Computed values

Crystal & Space group & Case & Theory & Remark & Calculated least direct gap [eV] & experiment \\
\hline
AgCs$_2$S$_4$V & No. 70 & - & rVV10 & - & 1.52 & - \\
HfPtSn & No. 216 & - & r2SCAN0 & - & 3.38 & - \\
α-CuN$_3$ & - & - & PBE0 & - & 4.10 & band gap 4.17 eV \\
alpha-GeSe & Pnma & on the r2SCAN+rVV10 structure & PBEsol-1/2 & - & 1.67 & smallest direct gap 1.15 eV (single crystal, room-temperature absorption) \\
Hg$_3$Se$_4$Tl$_2$ & No. 15 & - & PBE+D3 & - & 0.97 & optical gap 1.57 eV (at an unstated temperature) \\
rocksalt HoN & - & on the r2SCAN structure & CAM-B3LYP & 4f levels left out & 4.13 & HoN (Fm-3m): smallest direct gap 1.48 eV (film, optical spectroscopy) \\
BiTeCl & P63mc & on the r2SCAN+rVV10 structure & CAM-B3LYP & - & 4.14 & band gap 0.77 eV (an absorption edge that doping may raise slightly, at 5 K, by infrared transmission, on thin flakes) \\
cubic double perovskite Ba$_2$O$_6$TaY & - & - & r2SCAN, corrected for spin-orbit coupling & - & 3.93 & band gap 4.6 eV (powder, diffuse reflectance) \\
CaTaO$_{2}$N & Pmc2$_{1}$ & using the r²SCAN-relaxed structure & HISS & - & 3.25 & CaTaO2N (perovskite, Pnma): optical gap 2.4 eV (powder, 298 K, diffuse reflectance onset) \\
P$_2$Se$_6$Sn$_2$ & No. 14 & on the r2SCAN+rVV10 structure & mTASK & - & 2.13 & band gap 1.73 eV (single crystal) \\
La3LuSe6 & Pnnm & - & rVV10 & - & 0.47 & band gap 1.26 eV (powder, diffuse reflectance) \\
YVO4 & I41/amd & - & DFT (LDA) & - & 2.93 & optical gap 4.0 eV (absorption edge, approximate) \\
rhombohedral perovskite Cl$_3$CsGe & - & on the r2SCAN+rVV10 structure & HSE06 with spin-orbit coupling & - & 2.35 & - \\
O$_2$U & No. 225 & - & r2SCAN0 & - & 3.75 & band gap 1.87 eV (approximate value) \\
RbBO2 & R-3c & - & HSEsol & - & 5.66 & - \\
Zn2In2S5 & R3m & - & HSEsol & - & 0.92 & band gap 2.65 eV (IIIa, 77 K, direct, E perpendicular to c, reflection) \\